{"compound": "LaNi2Si2", "space_group": "I4/mmm, #139", "method": "PBE", "electronic DOS in a window of about ±0.2 eV centered on the Fermi energy [states/eV per atom]": 0.753}
{"compound": "rhombohedral perovskite AlBiO3", "system": "at 2.5 GPa, started as P1", "method": "PBE", "theoretical density [g cm⁻³]": 8.418, "mean NN distance [Å]": 1.983, "minimum Bi–neighbor distance d_min [Å]": 2.353, "measured": "AlBiO3 (perovskite, R3c) at ambient pressure: density 8.201 g/cm³ (from unit-cell volume)"}
{"compound": "B1 lead(II) selenide", "method": "PW91", "G_VRH [GPa]": 26.94, "Young's modulus E in the Hill approximation [GPa]": 67.82, "elastic stiffness constant C11 [GPa]": 118.2, "elastic stiffness constant C12 [GPa]": 11.24, "elastic stiffness constant C44 [GPa]": 16.37, "measured": "shear modulus 25.9 GPa (clausthalite), Young's modulus 64.3 GPa (polycrystal, PECS sintered, resonant ultrasound spectroscopy), C11 123.7 GPa (300 K), C12 19.3 GPa (300 K), C44 15.9 GPa (300 K)"}
{"compound": "rock-salt nickel monoxide", "system": "at 20 GPa", "method": "PBE", "remark": "doubtful", "lattice constant a [Å]": 4.051, "theoretical density [g cm⁻³]": 7.462, "mean NN distance [Å]": 2.026, "shortest O nearest-neighbour distance [Å]": 2.026, "longest O–X distance (X = first-shell neighbor) [Å]": 2.026, "relative change in volume ΔV/V0 [%]": -7.695, "measured": "NiO (cubic, Fm-3m) at ambient pressure: density 6.67 g/cm³ (298 K); NiO (rock salt, Fm-3m) at ambient pressure: a = 4.177 Å (299 K, X-ray diffraction)"}
{"compound": "Ge6NbTi2", "space_group": "C222, #21", "system": "-1% biaxial strain in the (010) plane", "method": "PBE", "electronic DOS in a window of about ±0.2 eV centered on the Fermi energy [states/eV per atom]": 0.348, "total energy per atom referenced to zero strain [meV/atom]": 3.186, "avg. in-plane stress (+ = tension) [GPa]": -3.280}
{"compound": "AlIn3", "space_group": "P-6m2, #187", "method": "revPBE", "remark": "doubtful", "mean Fermi velocity ⟨vF⟩ [10⁵ m/s]": 9.992}
{"compound": "NbIrCo2", "space_group": "P4/mmm", "method": "MS2", "ΔEf [eV atom⁻¹]": -0.35}
{"compound": "O16Si3Sn9", "space_group": "C222, #21", "system": "+3% biaxial strain in the (001) plane", "method": "PBE", "calculated Eg [eV]": 1.68}
{"compound": "Au4Pd", "space_group": "C2/m, #12", "system": "+1.5% biaxial strain in the (010) plane", "method": "PBEsol", "avg. in-plane stress (+ = tension) [GPa]": 1.672}
{"compound": "Ag2InS4Y", "space_group": "I-4, #82", "method": "revPBE", "remark": "doubtful", "directionally averaged hole effective mass (harmonic mean) [m_e]": 2.145}
{"compound": "Cs3CuF5", "space_group": "P4/mbm, #127", "method": "PBEsol", "net spin moment [μB/atom]": 0.11}
{"compound": "GeNiRuSi", "space_group": "P2_1/m, #11", "system": "+1.5% biaxial strain in the (010) plane", "method": "PET-OMat-S (machine-learned potential)", "mean atomic volume [Å^3/atom]": 13.9}
{"compound": "tausonite (strontium titanium oxide)", "method": "PBEsol0", "calculated lowest direct bandgap [eV]": 4.292, "measured": "smallest direct gap 3.75 eV (perovskite, ellipsometry)"}
{"compound": "GaNi6Si2", "space_group": "P-62m, #189", "method": "PW91", "mean atomic volume [Å^3/atom]": 11.4}
{"compound": "HfMoN2", "space_group": "P-3m1, #164", "method": "PBEsol", "electronic DOS in a window of about ±0.2 eV centered on the Fermi energy [states/eV per atom]": 0.266, "mean Fermi velocity ⟨vF⟩ [10⁵ m/s]": 3.884}
{"compound": "Ga2PSb", "space_group": "P3m1, #156", "method": "WC", "density of states at the Fermi level [states/eV per atom]": 0.069}
{"compound": "AlN2P", "space_group": "C2/m, #12", "method": "rev-vdW-DF2", "electron band mass [m_e]": 0.59}
{"compound": "AlAs2In4P3", "space_group": "R3m, #160", "method": "PET-OMat-S (machine-learned potential)", "mean atomic volume [Å^3/atom]": 26.5}
{"compound": "indium gallium zinc oxide", "space_group": "R3m, #160", "method": "TPSS", "calculated lowest direct bandgap [eV]": 1.407, "measured": "InGaZnO4 (R-3m): band gap 3.5 eV (single crystal)"}
{"compound": "InGaSSe", "space_group": "R3m", "method": "PBE+D3(BJ)", "lattice constant a [Å]": 3.800, "c [Å]": 24.06, "theoretical density [g cm⁻³]": 4.894, "mean NN distance [Å]": 2.510}
{"compound": "Ba2S6VZr", "space_group": "P-3m1, #164", "system": "-1.5% biaxial strain in the (11-20) plane", "method": "PBE", "ε⊥ (normal to the (11-20) plane) [%]": 0.979}
{"compound": "BCr2DyP", "space_group": "Cmcm, #63", "method": "PBE", "mean atomic volume [Å^3/atom]": 14.0}
{"compound": "rubidium hydride", "space_group": "P6_3/mmc, #194", "method": "LDA", "calculated lowest direct bandgap [eV]": 3.356, "measured": "RbH (Fm-3m): optical gap 4.91 eV (at an unstated temperature, by optical transmission)"}
{"compound": "Co2GaInO5", "space_group": "P6_3/mmc, #194", "method": "PBE+U", "mean atomic volume [Å^3/atom]": 12.2}
{"compound": "rock-salt titanium mononitride", "system": "-0.8% uniaxial strain along [001]", "method": "GFN1-xTB (tight binding)", "total energy per atom referenced to zero strain [meV/atom]": 0.406, "longitudinal stress in uniaxial tension (+) or compression (−) [GPa]": -2.189}
{"compound": "CoIrSi2", "space_group": "P2_1, #4", "system": "+1% uniaxial strain along [100]", "method": "PBEsol", "longest Co–X distance (X = first-shell neighbor) [Å]": 2.887, "⟨ε⊥⟩ [%]": -0.367}
{"compound": "MoO10SiV2", "system": "isolated sheet, +3% uniaxial strain in its plane, at right angles to a shortest lattice vector, other dimensions held", "method": "PBEsol", "CBM depth below vacuum [eV]": 6.32}
{"compound": "BaSrZr2O6", "space_group": "P4/mmm", "method": "HSE06", "calculated Eg [eV]": 4.80}
{"compound": "Nb2O8TaV", "space_group": "Cmmm, #65", "method": "PBE", "mean atomic volume [Å^3/atom]": 11.6}
{"compound": "MoO6W", "space_group": "Cmm2, #35", "system": "started as Cmm2 (form 2)", "method": "r2SCAN", "remark": "doubtful: a label or description may not fit the structure that was computed", "ΔEf [eV atom⁻¹]": -2.21}
{"compound": "MoSSe3Sn", "space_group": "P3m1, #156", "method": "PBE", "electronic DOS in a window of about ±0.2 eV centered on the Fermi energy [states/eV per atom]": 0.383}
{"compound": "AlGa2N3", "space_group": "I-4m2, #119", "method": "PBE", "theoretical density [g cm⁻³]": 5.068, "mean NN distance [Å]": 1.938, "lattice constant a [Å]": 3.185, "c [Å]": 13.47, "N-site bond length averaged over the 4 nearest neighbours [Å]": 1.949}